Simulation summary

At the HSE06 hybrid DFT level, Na₂TaNbO₆ [R3, rhombohedral] shows a calculated E_g^dir of 4.260 eV. At the HSE06 hybrid DFT level, LaTaN₂O [P4mm, tetragonal] shows a calculated E_g^dir of 1.902 eV. When LaTaN2O (alloy, Imma) is measured, the band gap is 2.0 eV (optical measurement). According to SCAN, Sb₄Ta₂O₁₁ [P1̄, triclinic] ((001) plane strained biaxially by +3%, remaining dimensions unchanged) has a calculated E_g^dir of 3.074 eV. At the HSE06 hybrid DFT level, Sn2BiSbS5 [Cmc21] shows a calculated E_g^dir of 1.024 eV. At the HSE06 hybrid DFT level, CaMg₅As₄ [P3̄m1, trigonal] shows a calculated E_g^dir of 2.004 eV. According to PBEsol+D3, SrAsH [R3m] has a calculated E_g^dir of 1.470 eV. According to HSE06 hybrid DFT, PbBi₂S₄ [R3̄m, rhombohedral] has a calculated E_g^dir of 1.361 eV. According to HSE06 hybrid DFT, K₄CuAgSbBi [Cm, monoclinic] (+1% [001] uniaxial strain) has a calculated E_g^dir of 1.792 eV. At the r²SCAN+D3(BJ) level, C₄H₄N₈O₂ [P2₁/c, monoclinic] (P = 1.5 GPa) shows a calculated E_g^dir of 2.463 eV. At the vdW-DF-cx level, Al₂PAs [Pmn2₁, orthorhombic] (+2.4% strain along [010], no Poisson relaxation) shows a calculated E_g^dir of 1.698 eV. According to HSE06+D3, C₁₆H₂₈N₂O₂Hg [C2, monoclinic] has a calculated E_g^dir of 3.937 eV. According to HSE06 hybrid DFT, Al₂Si₂S₅O [Cm, monoclinic] has a calculated E_g^dir of 3.220 eV.